DFT results

compound, space group, case, functional, result, experiment
CaLuAlO4, Pc, -, DFT (r2SCAN), density ρ 6.56 g/cm^3; E_coh per atom 6.52 eV per atom, -
CaLa₃CI₃, P-31m, -, r2SCAN+rVV10, V/N 31.4 Å³ per atom, -
Zr₂ZnGa₆, Pmmm, NM calculation, DFT-PBE, heat of formation -0.41 eV per atom, -
laitakarite (Bi₄Se₃), R-3m, -, r2SCAN+rVV10, heat of formation -0.31 eV per atom, -
LaZn5, P6/mmm, -, DFT (r2SCAN), heat of formation -0.35 eV per atom, "formation enthalpy -188 kJ/mol (give or take 0.039, at 298 K, by solution calorimetry in tin)"
Li2MoO4, P63, -, DFT-PBE, density ρ 2.28 g/cm^3; decomposition energy (negative if stable) 32 meV per atom; E_coh per atom 5.32 eV per atom, Li2MoO4 (R-3): density 3.03 g/cm³ (single crystal)
KTi₂VO₆, Cmcm, -, r2SCAN+rVV10, "maximum local magnetic moment 1.42 Bohr magnetons; saturation magnetization 0.00 T; lowest energy among non-FM spin configurations, referenced to FM -1 meV per magnetic atom", -
Li₈Hg₃S₆, C2, -, r2SCAN+rVV10, net magnetic moment μ 0.00 μB per atom, -
Re(PO₄)F, P-1, transition: Néel, "r2SCAN+rVV10 fit to orders, Monte Carlo", T_N (fit to magnetic configurations) 42 K, -
Na₂MnZrSe₄, I-4, -, DFT (r2SCAN), net magnetic moment μ 0.00 μB per atom, -
Tl2NiMnCl6, P4/mmm, -, r2SCAN+U, V/N 24.0 Å³ per atom, -
K₂Cr₃F₉, P1, -, r2SCAN+U, V/N 14.3 Å³ per atom, -
Li9Ge2B, P6/mmm, -, DFT (r2SCAN), heat of formation -0.13 eV per atom, -
Pb₂Fe₂O₅, Fdd2, -, r2SCAN+U, heat of formation -1.44 eV per atom, -
palladium tetrafluoride (PdF₄), I-4, -, DFT (r2SCAN), V/N 14.1 Å³ per atom, PdF4 (Fdd2): volume 12.57 Å³/atom (diffraction)
BZO (BaZrO₃), R-3c, -, DFT (LDA), net magnetic moment μ 0.00 μB per atom, -